DFT results

Compound & Space group & System & Functional & Result & expt. \\
\hline
CrCo$_{2}$Ga & Fm-3m & - & r2SCAN & a-axis lattice constant 5.673 angstrom & a = 5.805 Å \\
CaCrF5 & C2/m & Ni substituting for Cr (site 1 of 2), 1 in 4 & r2SCAN & a-axis lattice constant 7.539 angstrom; unit-cell edge length b 8.146 angstrom; lattice parameter c 7.546 angstrom; average bond length at the dopant site (6 nearest neighbors) 1.938 angstrom; relative change in volume per atom -0.468 % & - \\
Sr2SnO4 & Cmce & As substituting for O (4-fold site), 1 in 16 & r2SCAN & a-axis lattice constant 5.967 angstrom; unit-cell edge length b 12.40 angstrom; lattice parameter c 5.998 angstrom; average bond length at the dopant site (2 nearest neighbors) 2.641 angstrom; relative change in volume per atom 6.571 % & - \\
BaCuSeF & P4/nmm & - & HSE06 & a-axis lattice constant 4.240 angstrom; lattice parameter c 9.200 angstrom; density 6.002 g/cm^3; ⟨d$_{NN}$⟩ 2.591 angstrom; minimum nearest-neighbour distance 2.548 angstrom & a = 4.239, c = 9.122 Å \\
InGa6Sb7 & R3m & - & r2SCAN & a-axis lattice constant 4.379 angstrom; lattice parameter c 75.18 angstrom & - \\
Sc$_{5}$ZrRu$_{6}$ & C2/m & Ti dopant on a Sc site (TiSc) (site 3 of 3), 1 in 10 & r2SCAN & a-axis lattice constant 7.816 angstrom; unit-cell edge length b 13.54 angstrom; lattice parameter c 4.520 angstrom; average bond length at the dopant site (8 nearest neighbors) 2.710 angstrom; relative change in volume per atom -1.023 % & - \\
CdB$_{2}$GeO$_{6}$ & R-3 & In dopant on a B site (InB), 1 in 8 & r2SCAN & a-axis lattice constant 4.789 angstrom; lattice parameter c 15.29 angstrom; average bond length at the dopant site (3 nearest neighbors) 1.999 angstrom; relative change in volume per atom 4.440 % & - \\
MgSc$_{6}$SnN$_{8}$ & P-42m & Bi dopant on a Sn site (BiSn), 1 in 4 & r2SCAN & a-axis lattice constant 4.895 angstrom; lattice parameter c 9.699 angstrom; average bond length at the dopant site (4 nearest neighbors) 2.251 angstrom; relative change in volume per atom 0.856 % & - \\